According to CHGNet 0.3.0 (machine-learned potential), CoSe (P6$_{3}$/mmc) (+0.5% uniaxial strain along [0001]) (remark: doubtful: it relaxed to a cell whose proportions differ from the given one's by over 8%) has an E(ε) − E(0) of 0.175 meV/atom and a uniaxial stress (tension positive) of 0.794 GPa.
At the PBEsol level, L10 FeNi (+2% biaxial strain in the (001) plane) shows a density of states N(E) averaged over approximately E$_{F}$ ± 0.2 eV of 0.653 states/eV per atom, a Fermi-surface average of v$_{F}$ of 4.518 10⁵ m/s, a spin polarization near the Fermi level of -45.57 %, a maximum local spin moment of 2.588 μB, an E(ε) − E(0) of 7.255 meV/atom and an average in-plane stress (σ$_{xx}$ + σ$_{yy}$)/2 (tensile > 0) of 5.326 GPa. In the lab, unstrained Fe0.5Ni0.5 (alloy, Fm-3m) shows an ordered moment of 2.54 μB (single crystal, for Fe, 300 K, disordered, neutron scattering).
According to PET-OMat-S (machine-learned potential), Heusler MgNi2In (Fm-3m) has an atomic volume of 14.7 Å³/atom.
At the PBEsol level, F$_{6}$KNa$_{2}$V (Fm-3m) shows a total magnetic moment per atom of 0.20 μB per atom.
At the PBEsol level, zinc-blende InSb (F-43m) (-1.6% uniaxial strain along [111]) shows a length of lattice vector a of 6.506 Å, a density of 5.707 g/cm^3, a mean nearest-neighbor separation of 2.807 Å, a shortest center-to-vertex distance in the In coordination polyhedron of 2.807 Å, a longest In bond length in the first coordination shell of 2.821 Å and a mean ε$_{trans}$ of 0.407 %. Experimentally, unstrained InSb (F-43m) has a density of 5.775 g/cm³ (298 K). Experimentally, unstrained InSb (cubic, F-43m) has a = 6.48 Å.
At the LDA level, CuPTe2 (R3m) (pressurized to 4 GPa) shows a density of states N(E) averaged over approximately E$_{F}$ ± 0.2 eV of 0.565 states/eV per atom and a Fermi-surface average of v$_{F}$ of 6.576 10⁵ m/s.
At the PBEsol level, ordered Ba$_{0.5}$Sr$_{0.5}$ZrO$_{3}$ (Pmm2) shows a calculated band gap of 3.19 eV.
At the PBEsol level, TiSiC2 (P3m1) (-0.8% uniaxial strain along [11-20]) shows a length of lattice vector a of 3.186 Å, a c-axis length of 15.88 Å, a density of 3.587 g/cm^3, a mean nearest-neighbor separation of 1.935 Å, a shortest center-to-vertex distance in the Ti coordination polyhedron of 1.978 Å and a longest Ti bond length in the first coordination shell of 2.071 Å.
According to PBEsol, B4As3Sb (Cm) (-3% biaxial strain in the (001) plane) has a length of lattice vector a of 11.13 Å, a lattice constant b of 3.356 Å, a c-axis length of 6.067 Å, a density of 5.786 g/cm^3, a mean nearest-neighbor separation of 2.049 Å and a shortest center-to-vertex distance in the B coordination polyhedron of 2.017 Å.
At the LDA level, TiSn2S3Se3 (P3m1) (-2.25% biaxial strain in the (0001) plane, other dimensions held) shows a calculated band gap of 0.00 eV.
At the r²SCAN level, TiSi2-type Ge$_{2}$Ti (+5.4% shear strain between [010] and [001]) shows a calculated band gap of 0.00 eV. As measured, unstrained Ge2Ti (Fddd) has a band gap of 0 eV (metallic, no gap).
According to SevenNet-l3i5 (machine-learned potential), C$_{2}$Co$_{3}$Fe$_{3}$Zn$_{2}$ (P4mm) has a C$_{44}$ of 32.16 GPa, a Poisson's ratio (Voigt–Reuss–Hill average) of 0.374, a longitudinal acoustic velocity (polycrystalline average) of 5.779 km s⁻¹, a shear sound speed (polycrystalline) of 2.592 km s⁻¹ and a Θ$_{D}$ (elastic) of 395.9 K.
At the PBE+D3(BJ) level, ordered GaTe$_{0.5}$Se$_{0.5}$ (P3m1) (-1.2% biaxial strain in the (0001) plane) shows a lattice strain perpendicular to the (0001) planes of 0.768 %.
According to PBE+D3(BJ), ordered In$_{0.5}$Ga$_{0.5}$S (R3m) has a B$_{0}$ of 32 GPa.
According to PBE, Sn3Pb3Si2 (P3m1) (+2% uniaxial strain along [1-100], other dimensions held) has an E(ε) − E(0) of 2.673 meV/atom and a uniaxial stress (tension positive) of 1.138 GPa.
At the CHGNet 0.3.0 (machine-learned potential) level, SiGe (Cm) (-2.4% uniaxial strain along [010]) shows an E(ε) − E(0) of 1.725 meV/atom and a uniaxial stress (tension positive) of -1.039 GPa.
At the PBE level, NiPdRu$_{2}$Si$_{2}$ (P-6m2) shows an atomic volume of 13.0 Å³/atom.
At the PBE level, rock-salt MgS shows a formation energy of -1.43 eV/atom. In the lab, it shows a formation enthalpy of -346 kJ/mol (298.15 K).
According to PBE, Ba2SnTaO6 (P4/mmm) has a formation energy of -2.57 eV/atom.
According to MACE-MPA-0+D3(BJ) (machine-learned potential), In3Al2As5 (Cm) has a B$_{0}$ of 66 GPa.
At the r²SCAN level, Hf$_{3}$O$_{8}$Sn (Immm) (on the lattice of Ti3SnO8) shows a mean nearest-neighbor separation of 1.974 Å and a mean distance d$_{avg}$ of the 6 nearest atoms from the Hf site of 1.995 Å.
At the PBEsol level, ordered Mg$_{0.5}$Zn$_{0.5}$GeO$_{3}$ (R3) (-1% biaxial strain in the (0001) plane) shows a length of lattice vector a of 4.920 Å, a c-axis length of 13.92 Å, a density of 5.648 g/cm^3, a mean nearest-neighbor separation of 1.893 Å, a shortest center-to-vertex distance in the Zn coordination polyhedron of 1.982 Å and a longest Zn bond length in the first coordination shell of 1.982 Å.
At the PBE+D3 level, wurtzite GaN (+3% biaxial strain in the (11-20) plane, other dimensions held) (remark: without LO-TO splitting) shows a highest phonon wavenumber at q = 0 (without LO–TO splitting) of 610 cm^-1. When unstrained GaN (P63mc) is measured, the highest zone-centre phonon is 692 cm⁻¹ (300 K, inelastic x-ray scattering).
According to PBEsol+SOC, MgZnSSe (Pmm2) (+2% uniaxial strain along [001]) has a calculated band gap of 1.73 eV.
According to MACE-MPA-0 (machine-learned potential), BrPSr (I4mm) has a C$_{44}$ of 3.47 GPa and a Poisson's ratio (Voigt–Reuss–Hill average) of 0.225.
According to r²SCAN, a two-dimensional crystal of Se$_{2}$W (remark: without LO-TO splitting) has a highest phonon wavenumber at q = 0 (without LO–TO splitting) of 307 cm^-1.
At the GFN1-xTB (tight binding) level, a two-dimensional crystal of NbSe$_{2}$ (-0.5% biaxial strain in its plane) (remark: without LO-TO splitting) shows a highest phonon wavenumber at q = 0 (without LO–TO splitting) of 272 cm^-1.
At the LDA level, BaSnO3 (Pm-3m) (at 8 GPa) shows a calculated band gap of 1.26 eV. In the lab, BaSnO3 (perovskite, Pm-3m) at ambient pressure shows a band gap of 3.1 eV.
According to PBEsol, AgCu$_{2}$Sn (R3m) (at 2 GPa) has a density of states N(E) averaged over approximately E$_{F}$ ± 0.2 eV of 0.217 states/eV per atom.
According to PBEsol, CeHg$_{2}$In$_{3}$Rh (P-4m2) has a total magnetic moment per atom of 0.10 μB per atom.
At the PET-OMat-S (machine-learned potential) level, rock-salt CTi (Fm-3m) (+1.5% biaxial strain in the (001) plane) shows a lowest ω$_{opt}$(Γ) (< 0 if imaginary) of 423.7 cm^-1.
At the rev-vdW-DF2 level, ordered Hf$_{0.5}$Zr$_{0.5}$N (P4/mmm) (-1% uniaxial strain along [100]) shows a density of states N(E) averaged over approximately E$_{F}$ ± 0.2 eV of 0.309 states/eV per atom, a Fermi-surface average of v$_{F}$ of 10.11 10⁵ m/s, an E(ε) − E(0) of 1.259 meV/atom and a uniaxial stress (tension positive) of -3.496 GPa.